Volume: theory against experiment

Cu9O2(SeO3)4Cl6 (C2/m)
- experiment: 16.08 Å³/atom (diffraction)
- calculated, r2SCAN: 16.02 Å³/atom

C4H3AgN2O (P21/c)
- experiment: 10.41 Å³/atom (298 K, diffraction)
- calculated, r²SCAN+rVV10: 9.79 Å³/atom

PbMgF6 (R-3)
- experiment: 13.88 Å³/atom (diffraction)
- calculated, HSE06: 15.02 Å³/atom
- calculated, optPBE-vdW: 13.96 Å³/atom
- calculated, r2SCAN: 13.74 Å³/atom
- calculated, PBE: 15.37 Å³/atom
- calculated, PBEsol: 14.33 Å³/atom

RbMnBr3 (P63/mmc)
- experiment: 31.55 Å³/atom (diffraction)
- experiment: 31.43 Å³/atom (diffraction)
- calculated, r²SCAN+rVV10: 30.2 Å³/atom
- calculated, r2SCAN: 31.51 Å³/atom
- calculated, PBE: 33.08 Å³/atom
- calculated, r²SCAN+U+rVV10: 30.57 Å³/atom
- calculated, PET-OMat-S (machine-learned potential): 33.25 Å³/atom

ErNi2Si2 (I4/mmm)
- experiment: 14.84 Å³/atom (295 K, diffraction)
- calculated, CHGNet 0.3.0 (machine-learned potential): 14.72 Å³/atom
- calculated, r2SCAN: 14.49 Å³/atom
- calculated, PBEsol: 14.48 Å³/atom

CuMoO4-III
- experiment: 11.13 Å³/atom (diffraction)
- calculated, r²SCAN+U+rVV10: 10.95 Å³/atom
- calculated, r²SCAN+U: 11.16 Å³/atom
- calculated, MACE-MPA-0 (machine-learned potential): 11.73 Å³/atom
- calculated, r2SCAN: 11.13 Å³/atom

K8(H6TeO6)(P8O24)·2H2O (P-1)
- experiment: 13.42 Å³/atom (diffraction)
- calculated, r2SCAN: 13.36 Å³/atom

Rb3Zr2P5S18 (Cc)
- experiment: 27.28 Å³/atom (diffraction)
- calculated, r²SCAN+rVV10: 27.09 Å³/atom